tetragonal Ga4Se4Si in I-4, #82 was studied in HSEsol, where its theoretical least direct gap equals 2.36 eV, its theoretical band gap with spin-orbit coupling equals 2.25 eV, its density equals 4.86 g/cm³ and its energy above competing phases equals 39 meV/atom.
CaReB4 in Pbam was studied in DFT (r2SCAN), where its theoretical least direct gap equals 0.59 eV and its theoretical band gap with spin-orbit coupling equals 0.09 eV.
orthorhombic BrCaCl4K in Pna2_1, #33 was studied in HSEsol, where its theoretical least direct gap equals 3.58 eV and its density equals 2.23 g/cm³.
perovskite HgO3Ti in R-3c, #167 was studied in hybrid DFT (HSE06), where its theoretical least direct gap equals 2.79 eV and its theoretical band gap with spin-orbit coupling equals 2.73 eV.
rhombohedral GaO6SbZn2 in R3, #146 was studied in hybrid DFT (HSE06), where its theoretical least direct gap equals 3.48 eV, its density equals 6.66 g/cm³ and its energy above competing phases equals 51 meV/atom.
orthorhombic Cs2O6SeW in Pnma, #62 was studied in hybrid DFT (HSE06), where its theoretical least direct gap equals 4.89 eV, its theoretical band gap with spin-orbit coupling equals 4.74 eV, its density equals 5.20 g/cm³ and its energy above competing phases equals 7 meV/atom.
Within HSEsol, orthorhombic P2Si3Zn in Cmc2_1, #36 is found to have a theoretical least direct gap of 1.30 eV, a density of 3.07 g/cm³ and an energy above competing phases of 182 meV/atom.
orthorhombic CdGeTe2 in Pnma, #62 was studied in hybrid DFT (HSE06), where its theoretical least direct gap equals 1.93 eV and its theoretical band gap with spin-orbit coupling equals 1.67 eV.
wurtzite SZn in P6_3mc, #186 was studied in hybrid DFT (HSE06), where its theoretical least direct gap equals 3.50 eV. Experimentally, it has a band gap of 3.91 eV (2H, 2 K, gap at Gamma).
tetragonal GeO8TiZr2 in I-42m, #121 was studied in hybrid DFT (HSE06), where its theoretical least direct gap equals 3.97 eV.
orthorhombic Bi4Nb2O11SrTe in Pmc2_1, #26 was studied in DFT (r2SCAN), where its theoretical least direct gap equals 1.55 eV.
Within hybrid DFT (HSE06), tetragonal F4Gd4LaO8Te2Y3 in P4mm, #99 is found to have a theoretical least direct gap of 2.43 eV.
GeSiTe3 in P-3 was studied in hybrid DFT (HSE06), where its theoretical least direct gap equals 1.64 eV.
tetragonal Ag2CdSiTe4 in I-42m, #121 was studied in hybrid DFT (HSE06), where its theoretical least direct gap equals 1.11 eV.
triclinic O8Sb3Ta in P-1, #2 was studied in hybrid DFT (HSE06), where its theoretical least direct gap equals 3.93 eV.
Within hybrid DFT (HSE06), rhombohedral HfN2Sn in R-3m, #166 is found to have a theoretical least direct gap of 1.12 eV and a theoretical band gap with spin-orbit coupling of 0.09 eV.
tetragonal F3OTa in I4/m, #87 was studied in hybrid DFT (HSE06), where its theoretical least direct gap equals 5.84 eV.
trigonal As3S4Si3W2 in P-3, #147 was studied in hybrid DFT (HSE06), where its theoretical least direct gap equals 1.42 eV.
Within hybrid DFT (HSE06), rhombohedral BiCs4O6Pb2Tl in R3m, #160 is found to have a theoretical least direct gap of 2.18 eV, a theoretical band gap with spin-orbit coupling of 1.69 eV, a density of 6.16 g/cm³ and an energy above competing phases of 0 meV/atom.
rhombohedral GeO4Zn2 in R-3, #148 was studied in hybrid DFT (HSE06), where its theoretical least direct gap equals 4.05 eV, its density equals 4.72 g/cm³ and its energy above competing phases equals -47 meV/atom. In experiments on GeO4Zn2 (R-3), the band gap is 4.68 eV and the density is 4.823 g/cm³ (R-3).
Within hybrid DFT (HSE06), TlLaS2 in R-3m is found to have a theoretical least direct gap of 3.20 eV and a theoretical band gap with spin-orbit coupling of 2.60 eV.
tetragonal BeLiN in P4/nmm, #129 was studied in hybrid DFT (HSE06), where its theoretical least direct gap equals 4.92 eV.
triclinic BF6NO in P1, #1 was studied in hybrid DFT (HSE06), where its theoretical least direct gap equals 3.91 eV.
rhombohedral Ba2C6MgN6O6 in R-3, #148 was studied in hybrid DFT (HSE06), where its theoretical least direct gap equals 5.75 eV and its density equals 3.78 g/cm³.
rhombohedral GeSeSnTe in R3m, #160 was studied in DFT (r2SCAN), where its theoretical least direct gap equals 0.41 eV.
hexagonal BN in P-6m2, #187 was studied in HSEsol, where its theoretical least direct gap equals 5.95 eV, its density equals 2.19 g/cm³ and its energy above competing phases equals -1253 meV/atom. As measured, BN (hexagonal (layered), P63/mmc) has a smallest direct gap of 6.42 eV (film, 300 K, photocurrent excitation spectroscopy). As measured, BN (zincblende, F-43m) has a density of 3.45 g/cm³ (298 K).
rhombohedral Ag3Au3Ge10P12 in R3m, #160 was studied in hybrid DFT (HSE06), where its theoretical least direct gap equals 0.92 eV.
monoclinic KO2Sb in C2/c, #15 was studied in hybrid DFT (HSE06), where its theoretical least direct gap equals 2.81 eV.
rhombohedral O6PbSnTiZr in R3m, #160 was studied in hybrid DFT (HSE06), where its theoretical least direct gap equals 3.26 eV.
Within hybrid DFT (HSE06), orthorhombic BeBr2I4K2Sr in Cmc2_1, #36 is found to have a theoretical least direct gap of 4.79 eV and a theoretical band gap with spin-orbit coupling of 4.54 eV.
ZrBeP2 in I-42d was studied in hybrid DFT (HSE06), where its theoretical least direct gap equals 1.54 eV.
orthorhombic GeSSb in Pnna, #52 was studied in HSE06+D3, where its theoretical least direct gap equals 1.86 eV, its density equals 4.66 g/cm³ and its energy above competing phases equals 54 meV/atom.